crystal & symmetry & system & lab value & theory & remark & result \\
\hline
C3 Ge5 Si6 Sn2 & C2 & - & - & DFT (PBE) & - & N(E) within ~0.4 eV of E$_{F}$ 0.235 states/eV per atom; formation energy referenced to the Amm2 phases of SnSi$_{3}$Ge$_{4}$ and SnSi$_{3}$C$_{4}$ 372.5 meV per atom \\
iron cobalt boride (FeCoB$_{2}$) & Amm2 & (010) slab, 7.2-Å-thick slab & - & r²SCAN+rVV10 & - & N(E) within ~0.2 eV of E$_{F}$ 0.589 states/eV per atom; spin polarisation near the Fermi level -37.88 %; max. atomic spin moment m$_{s}$ 2.615 μ_B \\
Hf-Ni-Al compound Hf$_{2}$Ni$_{2}$Al & P4/mbm & (100) slab, 3.5-Å-thick slab & - & PET-OMat-S (machine-learned potential) & - & surface energy per unit area 2.07 J/m2 \\
S1 Se1 Sn1 & P3m1 & neutral Va$_{\mathrm{S}}$ defect (site 2 of 4), 36 atoms per supercell, pure elements as reference & - & PBE+D3(BJ) & - & defect formation enthalpy ΔH$_{f}$ 1.41 eV \\
strontium silver silicide (SrAg$_{2}$Si$_{2}$) & I4/mmm & neutral Ag$_{\mathrm{Si}}$ defect, 25 atoms per supercell, pure elements as reference & - & RPBE+D3 & doubtful: it includes the strain energy of another functional's geometry & defect formation enthalpy ΔH$_{f}$ 0.58 eV \\
Al3As2Sb & I-4m2 & neutral Al-on-Sb antisite, 30-atom cell, from the pure elements & - & r2SCAN meta-GGA & - & defect formation enthalpy ΔH$_{f}$ 2.66 eV \\
indium lead telluride (InPbTe$_{2}$) & R-3m & - & - & DFT (PBE) & - & calculated band-gap energy 0.00 eV \\
rocksalt ZnTe & - & - & ZnTe (F-43m): volume = 28.22 Å³/atom (diffraction) & DFT (PBEsol) & - & atomic volume 22.5 Å^3/atom \\
ilmenite-type MgSnO$_{3}$ & - & - & - & rigid-ion Morse (force field) & - & bulk modulus 150 GPa \\
monoclinic ZrO2 & P21/c & (010) surface, 7.8 Å film & ZrO2 (monoclinic, P21/c): mean surface energy = 2.9 J/m² (surface enthalpy, hydrated surface, averaged over facets, calorimetry on nanoparticles) & DFT (PBE) & doubtful: it includes the strain energy of another functional's geometry & surface energy per unit area 2.30 J/m2 \\
O3 Se1 Sn2 & R-3m & - & - & MACE-MPA-0 (machine-learned potential) & - & atomic volume 17.6 Å^3/atom \\
magnesium zinc oxide (MgZnO$_{2}$) & P3m1 & Bi$_{\mathrm{Mg}}$ defect (site 2 of 2), on 1 of 8 sublattice sites & - & DFT (PBEsol) & - & a 3.316 Å; c-axis length 10.46 Å; mean dopant–neighbour distance over the 4 closest atoms 2.221 Å; relative change in volume per atom 4.945 % \\
Ag-Al compound AgAl & R-3m & (11-20) slab, 8.7-Å-thick slab & - & DFT (PBEsol) & - & surface energy per unit area 1.06 J/m2 \\
Cd1 S1 Se4 Zn4 & Cm & - & - & DFT (PBEsol) & - & calculated maximum bandgap in the neighbourhood of the Fermi energy 0.757 eV; calculated E$_{LUMO}$ − E$_{HOMO}$ 0.757 eV \\
indium gallium aluminum nitride (In$_{2}$GaAlN$_{4}$) & P3m1 & (11-20) slab, 5.1-Å-thick slab & - & TPSS & - & electron affinity 4.45 eV \\
Be5Hf & P6/mmm & - & - & PET-OMAD-S (machine-learned potential) & - & Voigt–Reuss–Hill shear modulus 103.7 GPa; Young's modulus E in the Hill approximation 240.5 GPa; elastic modulus C$_{11}$ 226.2 GPa; elastic modulus C$_{12}$ 85.16 GPa; elastic modulus C$_{13}$ 45.35 GPa; elastic modulus C$_{33}$ 256.7 GPa \\
lithium hafnium oxide (Li$_{2}$HfO$_{3}$) & C2/c & (010) slab, 4.5-Å-thick slab & - & DFT (PBE) & - & electron affinity 2.63 eV \\
C6 Ge2 Si7 Sn1 & Pm & neutral Sn$_{\mathrm{Si}}$ defect (site 7 of 7), 32 atoms per supercell, pure elements as reference & - & r²SCAN+D3(BJ)-ATM & doubtful: it includes the strain energy of another functional's geometry & defect formation enthalpy ΔH$_{f}$ 2.33 eV \\
strontium aluminum gallium germanide (Sr$_{4}$Al$_{3}$GaGe$_{4}$) & P-6m2 & - & - & r2SCAN meta-GGA & - & formation energy per atom -0.58 eV/atom \\
lanthanum rhodium germanide (LaRhGe$_{3}$) & I4mm & (100) slab, 6.6-Å-thick slab & - & DFT-LDA & - & vacuum work function 4.20 eV \\
scandium aluminum nitride (Sc$_{2}$AlN$_{3}$) & C2/m & - & - & MACE-MPA-0 (machine-learned potential) & - & atomic volume 10.6 Å^3/atom \\
wurtzite InSb & P63mc & (11-20) surface, 7.0 Å film & InSb (F-43m): ionisation energy = 4.77 eV (photothreshold) & HSEsol & - & E$_{vac}$ − E$_{VBM}$ 5.35 eV \\
Mo-Ru compound MoRu & P-6m2 & (11-20) slab, 4.1-Å-thick slab & - & DFT-LDA & doubtful: it includes the strain energy of another functional's geometry & surface energy per unit area 3.14 J/m2 \\
tungsten molybdenum oxide (WMoO$_{6}$) & Pm & 2D sheet, 1 layer thick & - & rev-vdW-DF2 & - & cleavage energy E$_{cl}$ 0.30 J/m2 \\
Y-Pb compound Y$_{5}$Pb$_{3}$ & P6$_{3}$/mcm & - & - & DFT-LDA & - & N(E) within ~0.4 eV of E$_{F}$ 0.683 states/eV per atom \\
Fe3NiP2 & Pmn21 & (100) surface, 3.5 Å film & - & DFT (PBEsol) & - & N(E) within ~0.2 eV of E$_{F}$ 0.888 states/eV per atom; spin polarisation near the Fermi level -58.27 %; max. atomic spin moment m$_{s}$ 2.148 μ_B \\
tungsten molybdenum telluride (WMoTe$_{4}$) & Pmn2$_{1}$ & 2D sheet, 3 layers thick & - & DFT-LDA & - & vacuum work function 4.60 eV \\
Ge1 S2 & I-42d & neutral S$_{\mathrm{Ge}}$ defect, supercell of 24 atoms, under germanium-rich conditions & - & PET-OMat-S (machine-learned potential) & - & defect formation enthalpy ΔH$_{f}$ 3.74 eV \\
(0001)-oriented hexagonal close-packed Ti surface & - & 13.9-Å-thick slab & work function = 4.45 eV ((0001) face) & DFT (PBE) & - & vacuum work function 4.39 eV \\
alpha-quartz SiO2 & P3221 & (0001) surface, 7.3 Å film & SiO2 (phase not stated): electron affinity = 0.9 eV & PBE+D3(BJ) & - & electron affinity 4.78 eV \\
Mo4 S4 Se1 Te3 & P3m1 & vanadium on the Mo site (next to 6 S), 8.33% V doping & - & PBE+D3(BJ) & doubtful & total spin magnetic moment of the cell 0.141 μ_B; max. atomic spin moment m$_{s}$ 0.032 μ_B \\
Ti-Mo-Pt-Ni compound TiMoPt$_{2}$Ni$_{2}$ & Cm & (010) slab, 8.2-Å-thick slab & - & DFT (PBEsol) & - & surface energy per unit area 2.65 J/m2 \\